crystal & space group & case & functional & remark & result & observed \\
\hline
VS$_{2}$ (vanadium sulfide) & #186 & - & rVV10+SOC & - & net magnetic moment 0.18 μB per atom & - \\
Ca1 Ge1 H1 In1 & #156 & - & vdW-DF3-opt2 & - & volume 19.9 Å³ per atom & - \\
PtS & P42/mmc & - & TM & - & volume 18.4 Å³ per atom & volume = 18.36 Å³/atom (diffraction) \\
C1 N1 Ru1 W1 & #109 & same cell size and shape as TiWCN & GGA-PBEsol & - & density of states within about 0.2 eV of the Fermi level 0.878 states/eV per atom & - \\
Lu1 Na1 O6 P2 & #146 & - & GGA-PBEsol & - & hole mass (harmonic mean over directions) 2.554 m_e; shear modulus (Hill average) 14.98 GPa; Young's modulus (Hill average) 38.34 GPa; elastic constant C11 79.26 GPa; elastic constant C12 26.41 GPa & - \\
Sr-Ca-Pt-Zn compound SrCaPt$_{3}$Zn & #160 & - & rMS-RPBEl & - & volume 19.3 Å³ per atom & - \\
CrMnCoSi (chromium manganese cobalt silicide) & #216 & - & r2SCAN meta-GGA & doubtful: the run may have ended in a false, metastable or unconverged electronic or spin state & elastic constant C12 179.9 GPa; elastic constant C44 89.05 GPa; largest spin moment on one atom 3.533 μB & - \\
NiAlSb & F-43m & - & optPBE-vdW & without LO-TO splitting & highest zone-center phonon frequency 222 cm⁻¹ & - \\